Simulation summary

trigonal SiAsI (space group P3m1); HSE06 (remark: doubtful: the step to a band edge, which was taken from another method's bands, may not hold here); calculated electronic band gap: 0.00 eV
CoZnO2 (space group R-3m), started as C2/m; PW91 (remark: doubtful: it includes the strain energy of another functional's geometry); relative total energy (P3m1 phase taken as zero): 114.5 meV/atom
β-bismuth tantalate, at 5 GPa; PBEsol; a: 5.493 Å; length of lattice vector b: 7.547 Å; unit cell dimension c: 7.655 Å; density: 9.735 g cm⁻³; mean nearest-neighbour distance: 1.998 Å; mean bond length between the Ta site and its 6 nearest neighbours: 1.978 Å [experiment: BiTaO4 (P-1): a = 7.663, b = 5.588, c = 7.787 Å (neutron powder diffraction refinement, on the paper's own axes); BiTaO4 (phase not stated) at ambient pressure: density = 9.149 g/cm³ (from XRD lattice parameters)]
trigonal ordered MgS₀.₈₇₅Se₀.₁₂₅ (space group P3m1); vdW-DF2; hole effective mass m_h* harmonically averaged over directions: 0.779 m_0
BaFe2TiO6 (space group R3), +2% uniaxial strain along [0001]; PET-OMat-S (machine-learned potential); strain-induced change in total energy: 2.676 meV/atom; axial stress under uniaxial loading (tensile positive): 3.405 GPa
Cu2Ag5In3 (space group Pm); PBE; mean atomic volume: 19.2 A^3/atom
orthorhombic SnZrCa₂O₆ (space group Pmm2); PBEsol; calculated lowest direct bandgap: 3.032 eV
TaLuS₂Se₂, sheet; HSE03 (remark: doubtful); E_vac − E_CBM: 6.06 eV
orthorhombic Zn₂Cu₃Ca (space group Cmmm), ε_biax = -3% in the (010) plane; PBE; a: 5.098 Å; length of lattice vector b: 9.196 Å; unit cell dimension c: 4.007 Å; density: 6.390 g cm⁻³; mean nearest-neighbour distance: 2.580 Å; shortest Cu–X distance (X in the first shell): 2.500 Å
h-boron nitride (space group P6₃/mmc), ε_biax = -2% in the (0001) plane; optB88-vdW; strain-induced change in total energy: 25.72 meV/atom; average in-plane stress (σ_xx + σ_yy)/2 (tensile > 0): -23.69 GPa
NbMoCN (space group P3m1), +1.2% biaxial strain in the (0001) plane; PET-MAD-S 1.6 (machine-learned potential); mean atomic volume: 11.0 A^3/atom
tetragonal ZnSn₂CuO₄ (space group P4mm); r2SCAN+D3(BJ); mean atomic volume: 14.2 A^3/atom
orthorhombic ordered W₀.₅Mo₀.₅O₃ (space group Pmc2₁); rVV10; hole effective mass m_h* harmonically averaged over directions: 1.760 m_0; Hill-averaged shear modulus G_H: 48.55 GPa; aggregate Young's modulus Y (VRH): 116.6 GPa
Cu3Au-type Cu₃Pd; PET-OMat-S (machine-learned potential); lowest optical-branch frequency at the BZ center (negative for an imaginary mode): 145.3 cm-1
cubic potassium hexafluoromanganate, using the Rb₂MnF₆ cell parameters; PBEsol; net magnetization: 0.33 Bohr magnetons per atom
Cd2ZnTe3 (space group Cm), -1% uniaxial strain along [001]; BLYP+D3; calculated lowest direct bandgap: 0.610 eV